Computed values

compound  symmetry  system  experimental value  functional  remark  result
CsLiCu2Cl6  I-4m2  at 1.5 GPa  -  DFT (PBEsol)  -  a 6.671 Å; cell parameter along the c axis 9.674 Å; mass density 3.700 g/cm3; nearest-neighbor distance averaged over all atoms 2.474 Å; average distance from the Cu site to its first coordination shell 2.259 Å
rhombohedral Al3N7Sc4  R-3m  -  -  r2SCAN meta-GGA  -  a 3.058 Å; cell parameter along the c axis 52.30 Å; mass density 4.221 g/cm3; nearest-neighbor distance averaged over all atoms 2.143 Å; shortest bond length from Al to its first coordination sphere 2.091 Å; largest Al–ligand distance in the first coordination shell 2.111 Å
tetragonal BaNi2As2  I4/mmm  +1.5% uniaxial strain along [001]  unstrained BaNi2As2 (I4/mmm): a = 4.112, c = 11.54 Å  DFT (PBEsol)  doubtful  a 4.026 Å
InAlO3  R3c  -  -  DFT (PBE)  -  a 5.199 Å; cell parameter along the c axis 13.52 Å; mass density 5.977 g/cm3; nearest-neighbor distance averaged over all atoms 1.951 Å; shortest bond length from In to its first coordination sphere 2.128 Å; largest In–ligand distance in the first coordination shell 2.301 Å
TiTaO4  P-4m2  at 4 GPa  -  DFT (PBEsol)  -  a 3.443 Å; cell parameter along the c axis 4.990 Å; mass density 8.219 g/cm3; nearest-neighbor distance averaged over all atoms 1.975 Å; mean distance between the titanium site and the 4 closest atoms 1.984 Å
Cd4Zn2Se3Te3  Cm  -3.6% uniaxial strain along [010]  -  DFT (PBE)  -  a 16.54 Å; b-axis lattice constant 4.255 Å; cell parameter along the c axis 10.70 Å; mass density 5.488 g/cm3; nearest-neighbor distance averaged over all atoms 2.618 Å; shortest bond length from Zn to its first coordination sphere 2.474 Å
orthorhombic Ge2HfO8Ti  Pmm2  +1% axial strain in the [010] direction  -  PBE+D3(BJ)  -  a 3.059 Å; b-axis lattice constant 3.717 Å; cell parameter along the c axis 11.87 Å; mass density 6.148 g/cm3; nearest-neighbor distance averaged over all atoms 1.891 Å; shortest bond length from O to its first coordination sphere 1.808 Å
IrCo7  P-6m2  -  -  DFT (PBEsol)  -  a 2.530 Å; cell parameter along the c axis 15.97 Å; mass density 11.34 g/cm3; nearest-neighbor distance averaged over all atoms 2.442 Å; shortest bond length from Ir to its first coordination sphere 2.530 Å; largest Ir–ligand distance in the first coordination shell 2.593 Å
monoclinic ordered Mg0.5Zn0.5Se  Cm  +1.2% axial strain in the [001] direction  -  DFT (PBEsol)  -  a 15.10 Å; b-axis lattice constant 4.067 Å; cell parameter along the c axis 7.194 Å; mass density 4.223 g/cm3; nearest-neighbor distance averaged over all atoms 2.478 Å; shortest bond length from Mg to its first coordination sphere 2.539 Å
hexagonal Co3Ge2SiTi3  P-6  +1% equibiaxial strain in (0001)  -  DFT (PBEsol)  -  a 6.095 Å; cell parameter along the c axis 3.686 Å; mass density 6.914 g/cm3; nearest-neighbor distance averaged over all atoms 2.406 Å; shortest bond length from Si to its first coordination sphere 2.307 Å; largest Si–ligand distance in the first coordination shell 2.558 Å
4H-gallium selenide  -  +3% equibiaxial strain in (0001)  unstrained GaSe (P63mc): a = 3.755, c = 31.99 Å (diffraction); unstrained GaSe (hexagonal, layered): density = 5.03 g/cm³  PBE+D3(BJ)  -  a 3.892 Å; cell parameter along the c axis 31.23 Å; mass density 4.821 g/cm3; nearest-neighbor distance averaged over all atoms 2.485 Å; shortest bond length from Ga to its first coordination sphere 2.456 Å; largest Ga–ligand distance in the first coordination shell 2.515 Å
InCuO  Cmme  -  -  DFT (PBE)  -  a 6.038 Å; b-axis lattice constant 8.357 Å; cell parameter along the c axis 4.462 Å; mass density 5.734 g/cm3; nearest-neighbor distance averaged over all atoms 2.025 Å
rhombohedral ordered GaSe0.5S0.5  R3m  P = 1.5 GPa  -  PBE+D3(BJ)  -  a 3.665 Å; cell parameter along the c axis 22.80 Å; mass density 4.705 g/cm3; nearest-neighbor distance averaged over all atoms 2.405 Å; shortest bond length from Ga to its first coordination sphere 2.369 Å; largest Ga–ligand distance in the first coordination shell 2.445 Å
rhombohedral ordered Mg0.5Zn0.5O  R3m  +1.6% equibiaxial strain in (0001)  -  DFT (PBE)  -  a 3.323 Å; cell parameter along the c axis 15.74 Å; mass density 4.029 g/cm3; nearest-neighbor distance averaged over all atoms 2.002 Å; shortest bond length from O to its first coordination sphere 1.998 Å; largest O–ligand distance in the first coordination shell 2.028 Å
orthorhombic AgB2C2Li  Imm2  -  -  DFT (PBEsol)  -  a 2.772 Å; b-axis lattice constant 15.97 Å; cell parameter along the c axis 4.813 Å; mass density 5.002 g/cm3; nearest-neighbor distance averaged over all atoms 1.893 Å
orthorhombic IrO4W  Pmmm  -1% axial strain in the [100] direction  -  DFT (PBE)  -  a 2.995 Å; b-axis lattice constant 6.715 Å; cell parameter along the c axis 6.751 Å; mass density 10.76 g/cm3; nearest-neighbor distance averaged over all atoms 1.986 Å; shortest bond length from W to its first coordination sphere 1.949 Å
antifluorite potassium hexachlorostannate  -  -  a = 9.98 Å (K2PtCl6 type), density = 2.71 g/cm³ (cubic)  DFT (PBE)  -  a 10.24 Å; mass density 2.537 g/cm3; nearest-neighbor distance averaged over all atoms 2.723 Å; shortest bond length from Cl to its first coordination sphere 2.467 Å; largest Cl–ligand distance in the first coordination shell 2.467 Å
trigonal AlGa2Sb3  P3m1  -  -  DFT (PBE)  -  a 4.400 Å; cell parameter along the c axis 21.52 Å; mass density 4.896 g/cm3; nearest-neighbor distance averaged over all atoms 2.690 Å
trigonal CNNbTa  P3m1  -  -  DFT (PBE)  -  a 3.006 Å; cell parameter along the c axis 5.749 Å; mass density 11.07 g/cm3; nearest-neighbor distance averaged over all atoms 2.246 Å; shortest bond length from C to its first coordination sphere 2.241 Å; largest C–ligand distance in the first coordination shell 2.245 Å
InNTi2 MAX phase  -  -  a = 3.077, c = 14.021 Å (powder, X-ray diffraction), density = 6.54 g/cm³ (hexagonal, X-ray density)  DFT-LDA  -  a 3.028 Å; cell parameter along the c axis 13.74 Å; mass density 6.837 g/cm3; nearest-neighbor distance averaged over all atoms 2.276 Å; shortest bond length from N to its first coordination sphere 2.060 Å; largest N–ligand distance in the first coordination shell 2.060 Å
MnP-type nickel monosilicide  Pnma  -1% equibiaxial strain in (001)  NiSi (Pnma): a = 5.15, b = 3.35, c = 5.6 Å (powder, X-ray diffraction, on the paper's own axes); unstrained NiSi (orthorhombic, Pnma): density = 5.92 g/cm³ (theoretical density)  r2SCAN meta-GGA  -  a 5.091 Å; b-axis lattice constant 3.276 Å; cell parameter along the c axis 5.642 Å; mass density 6.125 g/cm3; nearest-neighbor distance averaged over all atoms 2.258 Å; shortest bond length from Ni to its first coordination sphere 2.258 Å
monoclinic ordered Sn0.5Si0.5O2  P2  -0.8% equibiaxial strain in (100)  -  DFT (PBEsol)  -  a 5.760 Å; b-axis lattice constant 5.234 Å; cell parameter along the c axis 8.328 Å; mass density 4.221 g/cm3; nearest-neighbor distance averaged over all atoms 1.725 Å; shortest bond length from Si to its first coordination sphere 1.636 Å
orthorhombic Ge2PdPt5Si  Amm2  +1.6% equibiaxial strain in (001)  -  DFT (PBEsol)  -  a 3.618 Å; b-axis lattice constant 11.58 Å; cell parameter along the c axis 6.439 Å; mass density 15.46 g/cm3; nearest-neighbor distance averaged over all atoms 2.475 Å; shortest bond length from Pd to its first coordination sphere 2.485 Å
monoclinic AlGa6InN8  Pm  +0.5% equibiaxial strain in (010)  -  DFT (PBEsol)  -  a 5.252 Å; b-axis lattice constant 3.200 Å; cell parameter along the c axis 11.23 Å; mass density 5.914 g/cm3; nearest-neighbor distance averaged over all atoms 1.945 Å; shortest bond length from In to its first coordination sphere 2.097 Å